Computed values

* ordered In0.8Ga0.2P0.4Sb0.6 in #160, (0001)-plane biaxial strain: +2%: SevenNet-l3i5+D3(BJ) (machine-learned potential) (remark: without LO-TO splitting) highest zone-center phonon frequency 352 cm-1
* La3Rh2In3 intermetallic in #189, with the lattice vectors of Sc3Rh2In3: PBEsol density of states within about 0.2 eV of the Fermi level 0.725 states/eV per atom
* titanium gallium boride TiGaB in #187, (0001)-plane biaxial strain: -1%: LDA volume 11.5 Å³/atom
* AcAg2BS4 in #23, -2.4% uniaxial deformation along [100]: r2SCAN computed band gap 0.99 eV
* Ag2CdGeS4 in #82, (001)-plane biaxial strain: +2.25%: DD-RSH-CAM computed smallest direct gap 2.443 eV; vs experimental value: unstrained Ag2CdGeS4 (Pna21): band gap 2.32 eV (UV/vis/NIR diffuse reflectance)
* Ba2IrZnN in P4/mmm: AM05 density of states within about 0.2 eV of the Fermi level 0.444 states/eV per atom
* tin sulfide SnS2 in #166: HSE06+D3(BJ) (remark: without LO-TO splitting) highest zone-center phonon frequency 377 cm-1; vs experimental value: SnS2 (P-3m1): highest zone-centre phonon 339 cm⁻¹ (single crystal, room-temperature far-infrared reflectivity)
* rock-salt MgSe in Fm-3m: HSE12 computed band gap 2.93 eV; vs experimental value: MgSe (zincblende, F-43m): band gap 4.0 eV
* Ca2Zn3Al intermetallic in #8: PBEsol lowest optical phonon at the zone centre (negative if imaginary) 86.77 cm⁻¹, electron-phonon coupling constant λ 0.318, electrons' mean free path at 300 K 9.081 nm
* ordered Sc0.5Al0.5N in #26, +0.75% uniaxial deformation along [010]: PET-MAD-S 1.6 (machine-learned potential) (remark: doubtful: it relaxed to a cell whose proportions differ from the given one's by over 8%) mean lattice thermal conductivity at 300 K 49.46 W/(m K), mean lattice thermal conductivity at 300 K with a single isotope of each element 49.48 W/(m K)
* ZrV2Ru3 intermetallic in #123: OFR2 density of states within about 0.2 eV of the Fermi level 0.857 states/eV per atom
* Sn3Ge3S2Te4 in #8: r2SCAN mean electron effective mass 0.21 m_e
* Rb2NaRhI2Br4 in #12: LDA mean electron effective mass 0.94 m_e
* ordered Sn0.5Ge0.25Si0.25 in #25: PET-OMat-S (machine-learned potential) bulk modulus 48 GPa
* Mg2Rh3In in Cmmm, -2.25% uniaxial strain along [100], other dimensions held: PET-OMat-S (machine-learned potential) energy relative to the unstrained cell 5.806 meV/atom, uniaxial stress, positive in tension -5.361 GPa
* rubidium potassium sulfide RbKS in #216: r2SCAN mean electron effective mass 0.37 m_e
* Ca2AgIn intermetallic in #123: PBEsol (remark: doubtful) mean Fermi velocity 4.826 10⁵ m/s
* Ti3Cr2 intermetallic in #166: PBEsol volume 14.1 Å³/atom
* ordered AuSeI0.25Br0.75 in #1: PET-MAD-S 1.6 (machine-learned potential) shear modulus (Hill average) 7.86 GPa, Young's modulus (Hill average) 20.00 GPa, Poisson's ratio (Hill average) 0.273, longitudinal speed of sound in a polycrystal 1.932 km/s, transverse speed of sound in a polycrystal 1.080 km/s, elastic Debye temperature 114.9 K
* Li2ScO6Cl in R-3: SCAN+rVV10 formation energy -1.38 eV/atom
* LiHf2N3 in P-3m1: r2SCAN computed smallest direct gap 3.130 eV
* ScSnIO6 in #149, (0001) biaxial strain, ε∥ = +2.4%, ε⊥ = 0: r2SCAN lowest optical phonon at the zone centre (negative if imaginary) -48.51 cm⁻¹, mean electronic relative permittivity 4.797, long-wavelength refractive index (mean over directions) 2.190
* K2MgZnF6 in Fm-3m: r2SCAN highest zone-centre vibration of the computed cell 526.0 cm⁻¹, energy of mixing from KZnF3 and KMgF3 in the Pm-3m structure 1.213 meV/atom
* ordered Cd0.5Zn0.5S0.625Se0.375 in #156: r2SCAN density 4.879 g/cm³, mean distance to the nearest neighbour 2.439 Å, lattice constant a 4.031 Å, lattice constant c 26.80 Å, mean distance from the Cd site to its 4 nearest neighbours 2.561 Å
* KCoTe2 in R3m: r²SCAN+rVV10 volume 26.0 Å³/atom
* LiInMn2Sn2 intermetallic in #74: HSE12s (remark: doubtful) spin polarisation near the Fermi level 8.22 %
* iron aluminum germanide Fe2AlGe in #225: LDA net magnetic moment 0.00 μB/atom
* ordered Hf0.5Zr1.5Pt in #99: LDA volume 18.8 Å³/atom
* ordered Cd0.4Hg0.4Zn0.2Se in #44: PET-OMat-S (machine-learned potential) shear modulus (Hill average) 16.58 GPa, Young's modulus (Hill average) 44.26 GPa, Poisson's ratio (Hill average) 0.335, longitudinal speed of sound in a polycrystal 3.273 km/s, transverse speed of sound in a polycrystal 1.630 km/s, elastic Debye temperature 177.4 K
* rhombohedral LaGaO3 in R-3c, +3.6% uniaxial strain along [1-100], other dimensions held: r2SCAN (remark: without LO-TO splitting) highest zone-center phonon frequency 672 cm-1
* In6N3PAs2 in P31m, at 6 GPa: r2SCAN (remark: without LO-TO splitting) highest zone-center phonon frequency 530 cm-1
* HfAgZn intermetallic in #187: HSE06 density of states within about 0.2 eV of the Fermi level 0.469 states/eV per atom, mean Fermi velocity 5.411 10⁵ m/s